Within PBE+D3, the calcium oxide CaO (3 GPa) (remark: doubtful) is found to have a V/N of 14 A^3/atom. Experimentally, CaO (Fm-3m) at ambient pressure has a volume of 13.91 Å³/atom (diffraction).
MoP2 (space group P63/mmc) was studied in PET-MAD-S 1.6 (machine-learned potential), where its V/N equals 15 A^3/atom.
Within LDA, the tantalum niobium nitride Ta3Nb2N5 (space group Amm2, no. 38) is found to have a ΔHf of -1.5 eV per atom.
Within PBE, MgZn3O4 (space group Pmc21) (Pmc21 order with 42% unlike pairs) is found to have a total-energy difference E − E(ordered Pmn21) of -2.056 meV per atom.
Within PBE, WMo4As4P (space group Cm, no. 8) ((001) plane strained biaxially by +2.4%, remaining dimensions unchanged) is found to have a density of states within about 0.2 eV of the Fermi energy of 0.478 states/eV per atom.
the silver lithium tantalum sulfide AgLiTa2S6 (space group Cmmm, no. 65) (6 GPa) was studied in r2SCAN, where its density of states within about 0.2 eV of the Fermi energy equals 0.146 states/eV per atom.
Within PBEsol, the Re-Ru compound ReRu (space group Pm-3m, no. 221) is found to have a ΔHf of 0.6 eV per atom.
the platinum iridium nickel silicide PtIrNi2Si4 (space group Pm, no. 6) was studied in MACE-MPA-0 (machine-learned potential), where its ΔHf equals -0.6 eV per atom.
Within PBEsol, CsKGe2Cl6 (space group P4/mmm, no. 123) (6 GPa) is found to have a relative change in volume ΔV/V0 of -13.20 %.
Within rev-vdW-DF2, Bi2O2Se (space group R3m, no. 160) is found to have a lowest optical phonon frequency at Γ (imaginary shown as negative) of -29.90 cm⁻¹.
Within r2SCAN, Ir2Ni6GeSi7 (space group Pm, no. 6) ((001) biaxial strain, ε = -0.5%) is found to have a maximum first-shell Ir–neighbour separation r_max of 2.900 Å and a strain perpendicular to the (001) plane of 0.518 %.
Within HSEsol, a sheet of GeS2 is found to have a calculated direct band gap of 2.840 eV.
Within HSE06@PBE, GeSi2O6 (space group C222, no. 21) ((001) plane strained biaxially by +2.25%, remaining dimensions unchanged) is found to have a calculated direct band gap of 6.186 eV.
Within PBE, the cobalt nickel silicide Co3NiSi4 (space group P21, no. 4) is found to have a minimum first-shell coordination distance d_min of Co of 2.303 Å and a maximum first-shell Co–neighbour separation r_max of 2.773 Å.
Pt3Ni4 (space group C2/m) (spins alternating (010) planes) was studied in PBE, where its mass density equals 14.87 g/cm3 and its mean nearest-neighbor separation equals 2.530 Å.
the niobium germanide NbGe2 (space group I4/mmm, no. 139) was studied in SevenNet-l3i5 (machine-learned potential), where its ΔHf equals -0.2 eV per atom. As measured, NbGe2 (P6222) has a formation enthalpy of -20.8 kcal/mol, or -0.301 eV/atom (298 K).
Within MACE-MPA-0 (machine-learned potential), the bismuth iron aluminum oxide BiFe2AlO6 (space group R3, no. 146) ([1-100]–[0001] shear strain: +1.2%) is found to have a strain energy Es of 0.284 meV per atom and a tangential stress of 0.655 GPa.
BaAl2B2O7 (space group R32, no. 155) ((0001) biaxial strain, ε = -1.5%) was studied in CHGNet 0.3.0 (machine-learned potential), where its strain energy Es equals 1.671 meV per atom and its mean biaxial stress (tension positive) equals -1.144 GPa.
BCT-ZnO ([100] axis strained uniaxially by -2.25%) was studied in PBEsol (remark: without LO-TO splitting), where its highest phonon wavenumber at q = 0 (without LO–TO splitting) equals 573 cm⁻¹. In the lab, ZnO (P63mc) shows a highest zone-centre phonon of 552 cm⁻¹ (the silent B1 mode, at 10 K, by inelastic neutron scattering, on a single crystal).
Within PBEsol, the Mo-Ru compound MoRu (space group P4/mmm, no. 123) is found to have a V/N of 14 A^3/atom.
the Sr-Ga-Al compound Sr2Ga3Al5 (space group P2, no. 3) ([001] axis strained uniaxially by -2.4%) was studied in PBEsol, where its maximum first-shell Ga–neighbour separation r_max equals 2.675 Å and its mean transverse strain ε_trans equals 0.673 %.
Within mBJ, the yttrium scandium aluminum nitride YScAlN3 (space group Amm2, no. 38) (8 GPa) is found to have a calculated band gap Eg of 1.3 eV.
GaAlN2 (space group P3m1) (+3% biaxial strain in the (0001) plane) was studied in HSE06@PBE, where its calculated band gap Eg equals 3.7 eV.
Within LDA, the cadmium tin zinc oxide CdSn2ZnO4 (space group P4mm, no. 99) (2 GPa) is found to have a calculated direct band gap of 1.087 eV.